Compound; Symmetry; Case; Functional; Remark; Result; experimental value
Al5N2P2As; R3m; -; r2SCAN+rVV10; -; volume 16.5 Å³/atom; -
Al2 Ga1 Pt3 Y6; C2, No. 5; -; optB86b-vdW; doubtful: it includes the strain energy of another functional's geometry; formation energy -0.89 eV/atom; -
AlSe (aluminum monoselenide); Fm-3m, No. 225; -; OFR2; -; volume 19.8 Å³/atom; -
Al1 Se3 Te1 Tl1 Zn1; P1, No. 1; (001) plane strained biaxially by -1.5%; DFT (PBEsol); -; lowest optical phonon at the zone centre (negative if imaginary) 53.38 cm⁻¹; -
Al1 Cu1; P6/mmm, No. 191; -2.4% [1-100] uniaxial strain; HSEsol; -; calculated band gap 0.00 eV; unstrained Al1 Cu1 (C2/m): band gap 0 eV (metallic, no gap)
Br2 K1; C2/m, No. 12; (100) plane strained biaxially by +4.5%; AM05; -; volume 43.3 Å³/atom; -
As1 In4 P1 Sb2; I-4, No. 82; -1% [001] uniaxial strain; MACE-MPA-0+D3(BJ) (machine-learned potential); without LO-TO splitting; highest zone-center phonon 310 cm-1; -
Ni2In-type SrF2; P63/mmc; -; optB88-vdW; doubtful: it includes the strain energy of another functional's geometry; energy relative to the fluorite structure 127.6 meV/atom; -
Ba3AlO5; I4/mcm; -; MACE-MPA-0 (machine-learned potential); -; formation energy -2.72 eV/atom; -
Ga3 Ti4; P6/mmm, No. 191; -; DFT-LDA; -; volume 14.8 Å³/atom; -
Ga1 Si3 Y4; Cm, No. 8; -; DFT (PBEsol); doubtful: it relaxed to a cell whose proportions differ from the given one's by over 8%; bulk modulus 90 GPa; -
InGa2P2As; I-4m2; -; DFT (PBEsol); without LO-TO splitting; highest zone-center phonon 347 cm-1; -
Ag1 Al3 Ba1; I4mm, No. 107; -; optB88-vdW; -; density of states within about 0.2 eV of the Fermi level 0.457 states/eV per atom; -
As3 Be4 K1; P4/mmm, No. 123; -; r2SCAN meta-GGA; -; "lowest optical phonon at the zone centre (negative if imaginary) 85.39 cm⁻¹; mean lattice thermal conductivity at 300 K 6.245 W/(m K); lattice thermal conductivity across the c axis at 300 K 8.590 W/(m K); lattice thermal conductivity along the c axis at 300 K 1.554 W/(m K); mean lattice thermal conductivity at 300 K with a single isotope of each element 6.278 W/(m K)"; -
Ag1 Cd2 In1 S4; I-42m, No. 121; -; DFT (PBEsol); -; formation energy -0.54 eV/atom; -
Ag5 Li1; Pmmm, No. 47; -; DFT (PBEsol); -; formation energy -0.08 eV/atom; -
L12 ScIr3; Pm-3m, No. 221; -; DFT-LDA; -; "density of states within about 0.2 eV of the Fermi level 0.999 states/eV per atom; mean Fermi velocity 4.133 10⁵ m/s"; -
Ba1 La2 O6 Zr1; R3, No. 146; -; SevenNet-l3i5 (machine-learned potential); -; volume 17.4 Å³/atom; -
TiNb2Pt; Ama2; -; DFT (PBEsol); without LO-TO splitting; highest zone-center phonon 336 cm-1; -
Al1 Mo5; Cmmm, No. 65; -; r2SCAN+SOC; -; density of states within about 0.2 eV of the Fermi level 0.774 states/eV per atom; -
Ta2VC2Si; I4mm; -; HSE06 hybrid DFT; -; formation energy -0.32 eV/atom; -
Ag1 In1 O4 Zn2; I-42m, No. 121; -; DFT (PBEsol); -; bulk modulus 122 GPa; -
Sc2ZnIn; P4/mmm; -; SevenNet-l3i5 (machine-learned potential); without LO-TO splitting; highest zone-center phonon 167 cm-1; -
Ni2 Te1 Y2; P-6m2, No. 187; -; DFT (PBEsol); -; formation energy -0.80 eV/atom; -
Ir2 La1; Fd-3m, No. 227; -; vdW-DF-C09; -; lowest optical phonon at the zone centre (negative if imaginary) 65.83 cm⁻¹; -
LiNbO3-type MgTiO3; R3c; +2% uniaxial strain along [11-20]; r2SCAN meta-GGA; -; volume 10.3 Å³/atom; unstrained MgTiO3 (R-3): volume 10.26 Å³/atom (diffraction)
Ga2 S2 Se1; Cc, No. 9; (001) plane strained biaxially by -1%; r2SCAN meta-GGA; -; volume 22.9 Å³/atom; -
Al1 As4 B3; R3m, No. 160; lattice fixed to that of AlB3P4; DFT (PBEsol); -; lowest optical phonon at the zone centre (negative if imaginary) 30.13 cm⁻¹; -
InGa3PSb2As; Pmm2; -1% uniaxial strain along [001]; MS1; -; volume 26.5 Å³/atom; -
Cd2Hg2SeS2Te; Pm; -; PET-MAD-S 1.6 (machine-learned potential); -; bulk modulus 49 GPa; -
Ba1 La1 Si2 Zn2; P-3m1, No. 164; (0001) plane strained biaxially by -1%; SevenNet-l3i5 (machine-learned potential); -; "energy relative to the unstrained cell 1.586 meV/atom; mean in-plane stress, positive in tension -1.051 GPa"; -
Cd1 Ga4 O8 Zn1; R3m, No. 160; -; DFT (PBEsol); -; "shear modulus (Hill average) 57.50 GPa; Young's modulus (Hill average) 155.6 GPa; elastic constant C11 273.5 GPa; elastic constant C12 132.9 GPa; elastic constant C13 123.3 GPa"; -